First-principles data

crystal	symmetry	system	method	remark	ω_max(Γ) [cm^-1]	expt.
Ca6SnO8	Fm-3m	-	DFT-PBEsol	without LO-TO splitting	524	-
InGa2AlAs4	No. 111	-	DFT-PBEsol	without LO-TO splitting	348	-
Pd3In	P63/mmc	-	PET-MAD-S 1.6 (machine-learned potential)	without LO-TO splitting	207	-
IrIn2	No. 140	-	DFT-PBEsol	without LO-TO splitting	203	-
Cd5HgSe4Te2	No. 156	ε = +4.5% along [11-20], all other strain components zero	DFT-PBEsol	without LO-TO splitting	181	-
Hg6S5Se	C222	-	PET-OMat-S+D3(BJ) (machine-learned potential)	without LO-TO splitting	270	-
Pd3Ag	No. 221	-	DFT-r2SCAN	without LO-TO splitting	208	-
La2Zn2PSbO2	P4mm	+3% uniaxial strain along [100]	GAM	without LO-TO splitting	376	-
NaLi2MoF6	No. 148	+1.5% uniaxial strain parallel to [0001]	MACE-MPA-0 (machine-learned potential)	without LO-TO splitting	496	-
Li2Ga2Se3Te	No. 5	under biaxial strain of +2% in the (010) plane, other dimensions fixed	DFT-r2SCAN	without LO-TO splitting	313	-
Pd3CuNi2In6	No. 148	-	DFT-PBEsol	without LO-TO splitting	220	-
Sc4PSe3	No. 221	biaxial ε_∥ = +2%, (111) plane	DFT-HSE06	without LO-TO splitting	285	-
GaAl4N5	No. 44	-	PET-OMAD-S (machine-learned potential)	without LO-TO splitting	769	-
Zr3Sb2	No. 166	-	DFT-r2SCAN	without LO-TO splitting	223	-
InTiPt6	No. 123	-	DFT-PBEsol	without LO-TO splitting	241	-
In2S3	R-3c	+1.5% shear strain between [0001] and [1-100]	DFT-HSE06	without LO-TO splitting	346	unstrained In2S3 (tetragonal defect spinel, I41/amd): highest zone-centre phonon 367 cm⁻¹ (Raman scattering)
Ba2AuIn3	Cm	-	DFT-PBEsol	without LO-TO splitting	139	-
NbRu5Al4	P4/mmm	-	DFT-PBEsol	without LO-TO splitting	356	-
ZnThBr6	No. 12	-	rVV10	without LO-TO splitting	188	-
LaBrI2	No. 63	biaxial ε_∥ = +3%, (010) plane	HSE06+D3	without LO-TO splitting	157	-
HfWSe2Te2	P-6m2	on the lattice of VWSe2Te2	rVV10	without LO-TO splitting	273	-
Ti4MoRu3	P4/mmm	-	DFT-PBEsol	without LO-TO splitting	363	-
antiperovskite Sc3InN	-	-	DFT-PBEsol	without LO-TO splitting	489	-
Mg3Zn5S5Te3	No. 156	-	PET-OMat-S (machine-learned potential)	without LO-TO splitting	364	-